First-principles data

r2SCAN run on NiPt2CoSi2 (R3m), pressure: 12 GPa finished: average volume per atom = 13.5 Å^3/atom
r2SCAN+D3(BJ) run on AuLiSb (P-43m) finished: average volume per atom = 21.6 Å^3/atom
non-SCC DFTB (tight binding) run on 19H-SiC (P3m1) finished: average volume per atom = 10.5 Å^3/atom [experimental value: volume 10.34 Å³/atom (diffraction)]
MACE-MPA-0 (machine-learned potential) run on CuCrSeTe (P3m1), +0.8% strain applied along the [0001] axis finished: average volume per atom = 19.9 Å^3/atom
LDA run on CuAu-ordered Ga0.5Al0.5As (P-4m2) finished: average volume per atom = 22.2 Å^3/atom
r2SCAN run on cubic perovskite CsCaBr3 (Pm-3m), at 3 GPa finished: average volume per atom = 33.6 Å^3/atom
SevenNet-l3i5 (machine-learned potential) run on beta-Fe2PO5 (I41/amd), pressure: 5 GPa finished: average volume per atom = 11.2 Å^3/atom [experimental value: Fe2PO5 (I41/amd) at ambient pressure: volume 11.08 Å³/atom (293 K, diffraction)]
CHGNet 0.3.0 (machine-learned potential) run on ordered Si0.25Ge0.75O2 (C2), +3% strain applied along the [100] axis finished: average volume per atom = 15.4 Å^3/atom
PET-OMat-S+D3(BJ) (machine-learned potential) run on ScSb3Se3Te3 (R3m) finished: average volume per atom = 28.2 Å^3/atom
PET-MAD-S 1.6 (machine-learned potential) run on ordered Sn0.5Ge0.25Si0.25 (Pmm2) finished: average volume per atom = 28.0 Å^3/atom
PET-OMAD-S (machine-learned potential) run on Ti2LaLiO6 (I-42m) finished: average volume per atom = 11.2 Å^3/atom
PBE run on ordered Nb0.5Ta0.5W (Cmm2) finished: average volume per atom = 17.1 Å^3/atom